First-principles data

formula  symmetry  case  measured  theory  remark  calculated bandgap [eV]
SrMg3PbN4 (strontium magnesium lead nitride)  P-1  P1 ordering, 27% unlike pairs  -  r2SCAN  doubtful: a label or description may not fit the structure that was computed  0.82
Bi4La5Sb  I4/m  +2% [001] uniaxial strain  -  BEEF-vdW  -  0.00
C16H8F6O6S2  P-1  at 0.5 GPa  -  DD-r2SCANH  -  4.10
intermetallic Mn5Au  Cmmm  -  -  PBEsol  -  0.00
AgCuHf2K2Se6  Amm2  in the unit cell of K2CuAgHf2S6  -  HSE06  -  0.91
α-cesium lead bromide  -  -4.5% [001] uniaxial strain  -  r2SCAN  -  1.72
cubic Laves phase Cr2Ti  -  +2.4% [111] uniaxial strain  -  HSE06  -  0.00
Cs2Li2NiPdSe4  Pmm2  -  -  HSE06  -  1.63
C4H6N4O3S2  P-1  pressure: 6 GPa  -  LDA  -  2.88
ordered Ba0.75Ca0.25Te  P4/mmm  -  -  WC  -  1.45
strontium zirconium selenide  Pnma  +1% [001] uniaxial strain  -  HSE12s  -  0.86
ordered CuSbSe0.75S0.25Te  Pm  -2% equibiaxial strain in (001)  -  rev-vdW-DF2  -  0.33
BrLi6O5P  F-43m  +1.5% equibiaxial strain in (001)  -  rSCAN  -  5.98
C6H4BBrO2  C2/c  -2.25% equibiaxial strain in (001)  -  r2SCAN  -  4.02
HgCdZnSe3 (mercury cadmium zinc selenide)  Imm2  -  -  LDA  -  0.00
cinnabar (HgS)  P3221  +1.5% biaxial strain in the (11-20) plane  unstrained HgS (α (cinnabar, hexagonal), P3121): band gap = 2.0 eV  r2SCANh  -  2.56
C10H22MnN4O16P4  P-1  pressure: 5 GPa  -  HSE06  -  4.52
intermetallic MoPt2Cd  P4/mmm  in the unit cell of CrPt2Cd  -  r2SCAN  -  0.00
AlGaSSeTe  P1  (100) in-plane biaxial strain of -1.5%, no out-of-plane cell relaxation  -  B3PW91  -  3.21
Ti4MoGa  P4/mcc  -  -  OFR2  -  0.00
Ti7Te  Fm-3m  -  -  PBEsol  -  0.00
Ge2Te5  C2/m  -  -  HSE06  -  0.72
1T-zirconium disulfide  -  -  band gap = 1.68 eV (1T octahedral layered)  HSE06  -  1.66
intermetallic Ru4CoAu4  I4/mmm  -  -  HISS  -  0.00